First-principles data

Formula & Space group & System & Functional & Result & experimental value \\
\hline
ReSSe & #119 & - & PBEsol & calculated largest E$_{g}$ near the Fermi energy 0.397 eV; calculated energy of the lowest unoccupied state relative to the highest occupied state 0.397 eV & ReSSe (alloy, P-1): optical gap = 1.39 eV (exciton peak in optical absorption) \\
BaCu$_{2}$O$_{2}$ & #141 & S substituting for O, substituted fraction x = 1/12 & HSE06 & calculated largest E$_{g}$ near the Fermi energy 2.675 eV; calculated energy of the lowest unoccupied state relative to the highest occupied state 2.675 eV & - \\
Hf$_{4}$SSe$_{6}$Te & #8 & - & HSE06+D3(BJ) & calculated largest E$_{g}$ near the Fermi energy 0.755 eV; calculated energy of the lowest unoccupied state relative to the highest occupied state 0.755 eV & - \\
AlN & #160 & - & RS-DDH & calculated largest E$_{g}$ near the Fermi energy 5.737 eV; calculated energy of the lowest unoccupied state relative to the highest occupied state 5.737 eV & AlN (P63mc): band gap = 6.28 eV \\
epsilon-InSe & - & Y substituting for In (site 1 of 2), 6.25% Y-doped & r2SCAN+D3(BJ) & calculated largest E$_{g}$ near the Fermi energy 0.540 eV; calculated energy of the lowest unoccupied state relative to the highest occupied state 0.540 eV & undoped InSe (P-6m2): band gap = 1.31 eV (4 K, near-band-edge photoluminescence peak) \\
CrAlF$_{6}$ & #148 & - & r2SCAN+rVV10 & calculated largest E$_{g}$ near the Fermi energy 3.444 eV; calculated energy of the lowest unoccupied state relative to the highest occupied state 3.444 eV & - \\
Eu$_{2}$OI$_{2}$ & #72 & S substituting for O, substituted fraction x = 1/6 & HSE06 & calculated largest E$_{g}$ near the Fermi energy 1.502 eV; calculated energy of the lowest unoccupied state relative to the highest occupied state 1.502 eV; net spin magnetization integrated over the cell 84 μB; largest local magnetic moment (spin contribution) 6.806 μB & - \\
TaCoSi & #216 & Hf substituting for Ta, substituted fraction x = 1/8 & r2SCAN+SOC & calculated largest E$_{g}$ near the Fermi energy 1.277 eV; calculated energy of the lowest unoccupied state relative to the highest occupied state 0.000 eV & - \\
Zr$_{3}$GeO$_{8}$ & #121 & Mo substituting for Zr (8-fold site), substituted fraction x = 1/6 & mBJ & calculated largest E$_{g}$ near the Fermi energy 2.184 eV; calculated energy of the lowest unoccupied state relative to the highest occupied state 2.184 eV & - \\
SnGe$_{2}$STe$_{2}$ & #6 & - & optB86b-vdW & calculated largest E$_{g}$ near the Fermi energy 0.792 eV; calculated energy of the lowest unoccupied state relative to the highest occupied state 0.792 eV & - \\
YTiSi$_{2}$O$_{7}$ & #5 & H substituting for O (site 2 of 4), 14.3% H-doped & optB86b-vdW+U & calculated largest E$_{g}$ near the Fermi energy 2.917 eV; calculated energy of the lowest unoccupied state relative to the highest occupied state 1.446 eV & - \\
RaB$_{2}$SnO$_{6}$ & #148 & neutral B interstitial, calculated in a cell of 40 atoms & HSE06 & calculated largest E$_{g}$ near the Fermi energy 2.736 eV; net spin magnetization integrated over the cell 1 μB; largest local magnetic moment (spin contribution) 0.396 μB & - \\